| Formula | Symmetry | System | Functional | Computed band gap [eV] | observed |
|---|---|---|---|---|---|
| Ca2MnCrF10 | P-1 | at 6 GPa | HSE03 | 3.70 | - |
| Al4Ga4TeSe7 | P3m1, No. 156 | +0.75% (0001) biaxial strain | LDA | 0.80 | - |
| In3Pt3Sc2Zr | Amm2, No. 38 | - | r2SCAN+D3(BJ) | 0.00 | - |
| SrHOF | P63mc, No. 186 | - | HSE | 6.46 | - |
| Y4SiGeSe2 | Cmmm | - | LDA | 0.00 | - |
| Ag2ScInS4 | P2221 | - | r²SCAN | 1.68 | - |
| C26H28N4O2 | P21/c, No. 14 | - | GW (G₀W₀@PBE) | 3.33 | - |
| Pd2TeSeS2 | P1 | +1% biaxial strain in the (001) plane, other dimensions held | HSE | 1.10 | - |
| Sb2SeTe2 | R3m, No. 160 | - | HSE | 0.49 | Sb2SeTe2 (alloy, R-3m): band gap = 0.24 eV (300 K, infrared transmission) |
| Pt2SrBaGe6 | Amm2, No. 38 | - | HSEsol | 0.00 | - |
| Au2Cs4AsP | Amm2, No. 38 | -2.4% strain applied along the [100] axis | HSE | 1.42 | - |
| ZnNiFe2C | P4/mmm, No. 123 | up-up-down spin configuration | GGA-PBEsol | 0.00 | - |
| Bi2GeO5 | Cmc21 | -1% biaxial strain in the (100) plane | HSE | 3.81 | Bi2GeO5 (orthorhombic, Cmc21): optical gap = 3.35 eV (powder, nanostructure, from absorption edge near 370 nm, nanosheet microflowers, UV-vis diffuse reflectance) |
| Ag3KRb2Sb2 | R-3m, No. 166 | -1% (10-10) biaxial strain | HSE | 1.79 | - |
| C20H16Br2 | P-1, No. 2 | - | HISS | 4.50 | - |
| Ga6PAs5 | C2, No. 5 | +2% strain applied along the [100] axis | GW (G₀W₀@PBEsol) | 1.27 | - |